First-principles data

At the DFT-HSE06 level, In7GaO12 (C2/c) shows a calculated band gap of 2.69 eV.
At the DFT-r2SCAN level, Y2ScN3 (C2/m) shows a mean atomic volume of 13.6 Å3/atom.
According to r2SCAN+U, Li2Al2CrSbO8 (Cm) has a calculated band gap of 3.05 eV.
At the r2SCAN+U level, Mg4VO5 (C2/m) (temperature: 300) (remark: without scattering by spins) shows a κl,avg (300 K, isotopically pure, BTE, r²SCAN+U) of 30.28 W/(m K), a lattice thermal conductivity along the a axis at room temperature from the Boltzmann transport equation with r2SCAN+U of 27.55 W/(m K) and a lattice thermal conductivity along the c axis at room temperature (BTE, r2SCAN+U) of 25.71 W/(m K).
According to DFT-HSE06, Fe5(PO4)4 (P-1) has a calculated smallest direct band-gap energy Eg,dir of 0.90 eV.
At the r2SCAN+rVV10 level, Y3NbO (Pm-3m) shows a density of 5.80 g/cm^3, an energy above the convex hull of competing phases of 229 meV/atom, a cohesive energy per atom of 5.60 eV/atom and a DOS at the Fermi level of 0.79 per eV per atom.
At the DFT-r2SCAN level, the Na2PdSe2 (001) surface (Cmc2_1) shows a surface energy γ of 0.24 J m-2.
According to DFT-r2SCAN, Ti6Ga2N (P-3m1) has a density of 5.50 g/cm^3, an energy above the convex hull of competing phases of 27 meV/atom, a cohesive energy per atom of 5.07 eV/atom and a DOS at the Fermi level of 0.41 per eV per atom.
At the r2SCAN+rVV10 level, NdZnBi2 (P4/nmm) shows a formation enthalpy of -0.51 eV/atom.
According to Boltzmann equation in r2SCAN, Li2PtO2 (Immm) has a ratio of coherence conductivity κc to total lattice thermal conductivity κL at room temperature (BTE with the r2SCAN functional) of 2.07 %, a ratio of maximum to minimum directional lattice thermal conductivity at room temperature from the Boltzmann transport equation with the r2SCAN functional of 3.64, a lattice thermal conductivity along the least conductive direction at room temperature (BTE, r2SCAN) of 7.31 W/(m K), an average relative linewidth ⟨Γ/ω⟩ at room temperature from the r2SCAN phonon Boltzmann equation of 3.50 % and a direction-averaged lattice contribution to the thermal conductivity at room temperature from Boltzmann transport theory at the r2SCAN level of 14.36 W/(m K).
According to r2SCAN+U, Ni11NbO8(BO3)4 (Pmc2_1) (remark: the magnetic order is undecided) has a highest magnetic moment on any atom of 1.69 μB, a saturation magnetic polarisation Js of 0.03 T and an energy gain of the FM state over the most stable alternative spin configuration of -14 meV per magnetic atom.
At the r2SCAN with the gap of HSE06, with independent particles level, LaBN2 (P-1) shows an imaginary part of the film's refractive index at 532 nm of 0.00 and an index of refraction of the film at 532 nm of 2.53.
At the DFT-r2SCAN level, the BaAgAs (11-24) surface (P6_3/mmc) shows a surface energy γ of 0.67 J m-2.
At the r2SCAN+DMFT at 600 K with a fixed double counting, paramagnetic, with an assumed rate for phonons level, MnPtSb6 (C2/m) shows a paramagnetic-state electrical resistivity at 600 K from dynamical mean-field theory of 351 uOhm cm.
According to r2SCAN+rVV10, the (01-15) surface of Ga2S3 (R-3m) (remark: perhaps lowered by a distortion) has a surface energy γ of 0.34 J m-2.
At the Boltzmann equation in r2SCAN level, zincblende GaP (F-43m) (temperature: 600) shows a direction-averaged lattice contribution to the thermal conductivity at 600 K from Boltzmann transport theory at the r2SCAN level of 42.35 W/(m K), a lattice thermal conductivity along the least conductive direction at 600 K (BTE, r2SCAN) of 42.35 W/(m K), a ratio of maximum to minimum directional lattice thermal conductivity at 600 K from the Boltzmann transport equation with the r2SCAN functional of 1.00 and an average relative linewidth ⟨Γ/ω⟩ at 600 K from the r2SCAN phonon Boltzmann equation of 1.38 %.
At the DFT-r2SCAN level, the CdGa4P4S (11-20) surface (R3m) shows an ionization potential of 5.64 eV.
According to the Boltzmann equation for a metal (on r2SCAN's electron-phonon coupling, with PBEsol's spin-orbit correction), Zr4WN4 (I4/m) has a conduction-electron mean free path at room temperature calculated with r2SCAN plus any correction for spin-orbit interaction of 7.8 nm, an intrinsic (phonon-limited) resistivity ρe-ph at room temperature (r²SCAN plus SOC correction, if any) of 32.85 uOhm cm, a 300 K resistivity of 8-nm-wide square nanowires from r2SCAN, corrected for spin-orbit interaction where applicable of 45.8 uOhm cm, a Drude momentum relaxation time of electrons at room temperature in r2SCAN, with any spin-orbit coupling correction included of 10.6 fs, a ratio of the largest to the smallest principal resistivity of 2.27 and a smallest principal value of the phonon-limited resistivity tensor at room temperature of 26.73 uOhm cm.
At the DFT-r2SCAN level, the Zr10In3Sb3 (10-12) surface (P-62m) shows a vacuum work function of 3.97 eV.
According to DFT-r2SCAN, C14 Laves phase ScTc2 has a formation enthalpy of -0.33 eV/atom.
According to DFT-r2SCAN, La4N3F (Cmmm) has a minimum over directions of the phonon-limited resistivity ρ at room temperature (r2SCAN, with SOC correction if any) of 27.45 uOhm cm.
According to DFT-HSE06, chalcopyrite-type ZnGeP2 has a calculated smallest direct band-gap energy Eg,dir of 2.02 eV and a calculated energy gap including spin-orbit interaction of 1.86 eV. In experiments on it, the smallest direct gap is 2.37 eV (chalcopyrite, 298 K) and the band gap is 2.0 eV (single crystal, absorption edge and electroreflectance).
At the DFT-r2SCAN level, Ti3GeO8 (C222) shows a clamped-ion dielectric permittivity ε(∞) of 5.42, a frequency of the lowest-lying optic mode at the zone centre of 126 cm^-1, a highest Γ-point phonon frequency including LO–TO splitting of 851 cm^-1, a lowest IR-active phonon frequency of 170 cm^-1 and a static birefringence Δn(0) of 1.28.
According to DFT-r2SCAN, CaIrSn (Pnma) has a net magnetic moment μ of 0.00 Bohr magnetons per atom.
At the DFT-r2SCAN level, the (20-1) surface of NbW2Mo8 (C2/m) shows a vacuum work function of 3.89 eV.
According to r2SCAN+U, Ca3Cu2(AsO4)4 (P1) has a lattice thermal conductivity along the a axis at room temperature from the Boltzmann transport equation with r2SCAN+U of 1.81 W/(m K), a lattice contribution to the thermal conductivity along b at room temperature (Peierls–Boltzmann equation, r2SCAN with a Hubbard U correction) of 1.66 W/(m K), a lattice thermal conductivity along the c axis at room temperature (BTE, r2SCAN+U) of 2.06 W/(m K), a largest eigenvalue of κ_lat (r2SCAN+U, phonon BTE, T = 300 K) of 2.44 W/(m K), a Λ50 (r2SCAN+U phonon BTE, 300 K) of 25.5 nm and a κl,avg (300 K, isotopically pure, BTE, r²SCAN+U) of 1.90 W/(m K).
At the DFT-r2SCAN level, the Fe2Pt (118) surface (I4_1/amd) shows a surface energy γ of 2.03 J m-2.
At the DFT-HSE06 level, In2TeSe2 (I4_1md) shows a calculated smallest direct band-gap energy Eg,dir of 2.20 eV.
According to PBE0, Ruddlesden–Popper Sr3Ti2O7 (I4/mmm) has a calculated band gap of 4.22 eV. In the lab, it shows a band gap of 3.44 eV (powder, 295 K, diffuse reflectance).
According to Boltzmann equation in r2SCAN+rVV10, Bi8Se3 (R-3m) has a ratio of coherence conductivity κc to total lattice thermal conductivity κL at room temperature (BTE with the r2SCAN functional) of 10.64 % and an average relative linewidth ⟨Γ/ω⟩ at room temperature from the r2SCAN phonon Boltzmann equation of 2.78 %.
At the DFT-HSE06 level, rocksalt SrPo shows a mean atomic volume of 40.2 Å3/atom. In experiments on SrPo (Fm-3m), the volume is 39.23 Å³/atom (diffraction).
According to linear response in r2SCAN, LaMgAl3 (I-4m2) has an electron-phonon coupling parameter λel-ph of 0.39.